Computed values

compound & space group & theory & result & experiment \\
\hline
CsFe2Zn2As3 (cesium iron zinc arsenide) & P4mm & DFT (r2SCAN) & calculated min. direct gap 0.26 eV & - \\
CdZnSe4C4N4 & I-4 & DFT (r2SCAN) & V/N 22.1 A^3/atom & volume = 21.24 Å³/atom (291 K, diffraction) \\